* orthorhombic germanium monosulfide in No. 62, atomically thin sheet, thickness of 2 layers: HSE06 electron affinity 3.19 eV [experiment: GeS (Pnma): electron affinity 4.11 eV (photoemission ionisation energy minus band gap)]
* α-potassium hydrogen difluoride in No. 140: r2SCAN mean atomic volume 13.3 Å3/atom [experiment: volume 13.68 Å³/atom (diffraction)]
* SnCu2Au(001) in No. 63, 4.4 Å thick: PBEsol density of states N(E) averaged over approximately E_F ± 0.2 eV 0.484 states/eV per atom
* MgCd2Hg3S6 in Cm: PBEsol+D3(BJ) hole effective mass m_h* harmonically averaged over directions 0.136 m0